DFT results

O₂P₂Pb₂Zn₃ in I4/mmm, tetragonal; PET-OMat-S+D3(BJ) (machine-learned potential); volume 16.5 Å³ per atom
S in R3̄m, rhombohedral; r²SCAN; density of states within about 0.2 eV of the Fermi level 0.415 states/eV per atom; mean Fermi velocity 15.60 10⁵ m/s
CdF₄Zn in Cmmm, orthorhombic, at 6 GPa; GW (G0W0 from PBE); calculated smallest direct gap 6.175 eV
AuCl₆Cs₂In in Pmn2₁, orthorhombic; GGA-PBE; volume 33.5 Å³ per atom
AlLa₂O₇Ta in Cmmm, orthorhombic; GGA-PBE; hole mass (harmonic mean over directions) 1.333 m_e
HfO₂ in Pca2₁, orthorhombic, +3% biaxial strain in the (001) plane; HSE06@PBE; calculated smallest direct gap 6.500 eV [experiment: unstrained HfO2 (phase not stated): smallest direct gap = 5.9 eV]
orthorhombic Ba₂In₂O₅, -2% uniaxial strain along [100]; WC; mean electron effective mass 0.25 electron masses
CoMnPd₂ in Pmmm, orthorhombic, +1% uniaxial strain along [001]; GGA-PBE; volume 14.2 Å³ per atom
Ge₄SiSn₃ in P4̄3m, cubic, +0.8% biaxial strain in the (001) plane; PET-MAD-S 1.6 (machine-learned potential); energy relative to the unstrained cell 0.856 meV/atom; mean in-plane stress, positive in tension 0.644 GPa
Co₃Cu in P4/mmm, tetragonal; GGA-PBE; density of states within about 0.2 eV of the Fermi level 1.058 states/eV per atom; mean Fermi velocity 2.940 10⁵ m/s; spin polarisation near the Fermi level -70.58 %; largest spin moment on one atom 1.648 μB
TiGe2O6 in C2, +3% uniaxial strain along [001]; GGA-PBEsol (remark: doubtful); hole mass (harmonic mean over directions) 4.648 m_e
AlH₂ScTe₂ in Pmm2, orthorhombic, at 12 GPa; GGA-PBE; density of states within about 0.2 eV of the Fermi level 0.166 states/eV per atom
Nb₂SSe₂Te, free-standing 2D crystal, on the lattice of Mo2Se2STe; GGA-PBE; density of states within about 0.2 eV of the Fermi level 0.843 states/eV per atom
AgAl₄CoNi₂ in P4/mmm, tetragonal; PET-OMat-S (machine-learned potential); lowest optical phonon at the zone centre (negative if imaginary) 106.4 cm⁻¹
Hg₈S₂Se₃Te₃ in Pm, monoclinic; PET-MAD-S 1.6 (machine-learned potential) (remark: without LO-TO splitting); highest zone-center phonon frequency 235 cm⁻¹
SbTeTh in P4/nmm, tetragonal; SevenNet-0 (machine-learned potential) (remark: without LO-TO splitting); highest zone-center phonon frequency 122 cm⁻¹
InNbC2 in P63mc; GGA-PBEsol; density 6.387 g/cm³; mean distance to the nearest neighbour 2.050 Å; lattice constant a 3.562 Å; lattice constant c 10.96 Å; mean distance from the Nb site to its 4 nearest neighbours 2.073 Å
Al₉EuPdRh in P6̄m2, hexagonal; SevenNet-l3i5 (machine-learned potential); shear modulus (Hill average) 21.30 GPa; Young's modulus (Hill average) 58.69 GPa; elastic constant C11 130.0 GPa; elastic constant C12 93.02 GPa; elastic constant C13 66.78 GPa; elastic constant C33 73.64 GPa
WZ AlAs; DFT-LDA; elastic Debye temperature 389.4 K [experiment: AlAs (cubic, F-43m): Debye temperature = 417 K (300 K)]
In10GaPb in C2; AM05; density of states within about 0.4 eV of the Fermi level 0.442 states/eV per atom
2H-S₂W in P6₃/mmc, hexagonal, -1.5% uniaxial strain along [11-20]; GFN1-xTB (tight binding) (remark: doubtful: it relaxed to a cell whose proportions differ from the given one's by over 8%); volume 16.9 Å³ per atom [experiment: unstrained S2W (P63/mmc): volume = 17.68 Å³/atom (diffraction)]
Pb3C2Ge in I-4m2; PET-MAD-S 1.6 (machine-learned potential); shear modulus (Hill average) 28.08 GPa; Young's modulus (Hill average) 73.28 GPa; elastic constant C11 100.8 GPa; elastic constant C12 38.51 GPa; elastic constant C13 49.12 GPa; elastic constant C33 87.99 GPa
BaHf₂O₅ in C2/m, monoclinic, +0.75% uniaxial strain along [010]; GGA-PBEsol; calculated band gap 3.35 eV
Cs2WTlF6 in Fm-3m; GGA-PBEsol; density of states within about 0.2 eV of the Fermi level 1.612 states/eV per atom